First-principles data

GGA-PBE gives a 2D form of AgP2BiS6 a ⟨d_NN⟩ of 2.185 angstrom, a thickness between the outermost atoms of 3.444 angstrom, a length of lattice vector a of 6.458 angstrom and a S-site bond distance averaged over the first neighbor shell of 2.046 angstrom. GGA-PBEsol predicts that ordered SnSe0.25S0.75 (#221) (on the lattice of Pb4SeS3) has a lowest optical-branch frequency at the BZ center (negative for an imaginary mode) of -93.40 1/cm. GFN1-xTB (tight binding) predicts that β-Si3N4 (#176) (-1.5% uniaxial strain along [0001], other dimensions held) has a conduction-band effective mass of 1.22 m_0. In experiments on Si3N4 (amorphous), the electron mass is 0.5 m_e (film, approximate value). r²SCAN predicts that ScGaSi2O7 (#5) has a transverse acoustic velocity v_T in polycrystalline form of 4.438 km s⁻¹ and a θ_D^el of 668.1 K. PET-OMat-S (machine-learned potential) predicts that NiAs-type AlAs (remark: without LO-TO splitting) has a highest Γ-point phonon frequency of 325 1/cm. As measured, AlAs (zinc blende, F-43m) has a highest zone-centre phonon of 363 cm⁻¹ (Raman). GGA-PBEsol gives WTiO4 (#65) (+3% biaxial strain in the (010) plane) an average DOS within approximately ±0.2 eV of the Fermi level of 0.678 states/eV per atom, a total energy per atom referenced to zero strain of 34.59 meV/atom and a mean in-plane normal stress in the tension-positive convention of 16.30 GPa. optB88-vdW predicts that wurtzite SnC (#186) (+1.5% biaxial strain in the (0001) plane, other dimensions held) has a hole effective mass (harmonic mean over directions) of 0.141 m_0, a total energy per atom referenced to zero strain of 6.904 meV/atom and a mean in-plane normal stress in the tension-positive convention of 4.098 GPa. GGA-PBE predicts that tetragonal perovskite SrRuO3 (#140) (+1% uniaxial strain along [001]) has an average volume per atom of 12.5 A^3/atom. In experiments on unstrained SrRuO3 (Pnma), the volume is 12.08 Å³/atom (diffraction). DFT-LDA gives hexagonal close-packed La a calculated electronic band gap of 0.00 eV. Measurements on La (phase not stated) find a band gap of 0 eV (a metal, no gap). optB88-vdW predicts that CuSe (#129) has an average DOS within approximately ±0.2 eV of the Fermi level of 0.686 states/eV per atom and an average band velocity magnitude at E_F of 4.457 10⁵ m/s. GGA-PBE gives ordered Hf0.25Zr0.25Ti0.5Si2 (#8) (+0.5% biaxial strain in the (001) plane) an average volume per atom of 15.6 A^3/atom. GGA-PBE predicts that MnCuCd2 (#123) (-2.4% biaxial strain in the (001) plane) has an average volume per atom of 17.2 A^3/atom. PBE+D3(BJ) predicts that AlGa3N4 (Pmm2) has an average volume per atom of 12.6 A^3/atom. HSEsol predicts that RbVMnO6 (#74) has a calculated electronic band gap of 0.00 eV. GGA-PBE predicts that Ta3As5 (#47) (at 8 GPa) has an average DOS within approximately ±0.2 eV of the Fermi level of 0.530 states/eV per atom. GGA-PBE predicts that Cs4InVP4 (#23) has a longest P bond length in the first coordination shell of 2.591 angstrom.